Calculated properties

According to PBEsol, Li2Cr3SeO8 (R-3m) has a formation energy per atom of -1.80 eV atom⁻¹.

At the AM05 level, ordered In0.25Ga0.75P0.25As0.75 (Pm, monoclinic) (ε = -2.25% along [010], all other strain components zero) shows a calculated band gap Eg of 0.15 eV.

At the r2SCAN level, SnGe3Si8 (P3m1, trigonal) (+2.4% biaxial strain parallel to (0001), zero out-of-plane strain) (remark: doubtful: the gap is so narrow that the bands may be crossed or inverted) shows a calculated Eg (direct) of 0.032 eV.

According to EAM (force field), Pt2NiAg2Cu7 (Pmm2, orthorhombic) (remark: without LO-TO splitting) has a highest phonon wavenumber at q = 0 (without LO–TO splitting) of 252 cm^-1.

At the GFN1-xTB (tight binding) level, ordered W0.5Mo0.5S1.75Se0.25 (P3m1, trigonal) (+2% biaxial strain parallel to (0001), zero out-of-plane strain) (remark: doubtful: it relaxed to a cell whose proportions differ from the given one's by over 8%) shows a hole effective mass mh* harmonically averaged over directions of 0.737 mₑ, an energy difference ΔE with respect to the unstrained lattice of 9.018 meV per atom and a mean in-plane stress (negative in compression) of 3.958 GPa.

At the PBEsol level, ZrMn6Al3As3 (P-6m2, hexagonal) ((0001) in-plane biaxial strain of +3%) shows a lattice parameter a of 5.148 Å, a unit cell dimension c of 8.180 Å, a mass per unit volume of 6.426 g/cm3, an average distance from each atom to its closest neighbor of 2.548 Å, a minimum first-shell distance around As of 2.502 Å and a longest As bond length in the first coordination shell of 2.814 Å.

According to PBE, TaSi3C4 (P3m1, trigonal) has a volume of 11.5 Å^3/atom.

At the r2SCAN level, 4H-SiC shows a mass per unit volume of 3.222 g/cm3, an average distance from each atom to its closest neighbor of 1.884 Å, a lattice parameter a of 3.078 Å, a unit cell dimension c of 10.08 Å and a smallest separation between any silicon atom and another atom of 1.883 Å. In experiments on SiC (P63mc), the density is 3.2 g/cm³ (4H) and a = 3.079, c = 10.073 Å (4H).

At the LAK level, Ca2HfNbO6 (P4/mmm, tetragonal) shows a density of electronic states g(E) within roughly 0.2 eV on either side of the Fermi level of 0.240 states/eV per atom.

According to r2SCAN, WReS3Se (P3m1) has a calculated band gap Eg of 0.00 eV.

At the revPBE level, ZnO (F-43m) shows a volume of 12.5 Å^3/atom. Experimentally, ZnO (P63mc) has a volume of 11.80 Å³/atom (diffraction).

According to LDA (VWN), B2 CoFe (Pm-3m, cubic) (at p = 3 GPa) has a magnetization M of 2.18 μB per atom. Measurements on CoFe (Pm-3m) at ambient pressure find a saturation moment per atom of 2.5 μB (0 K).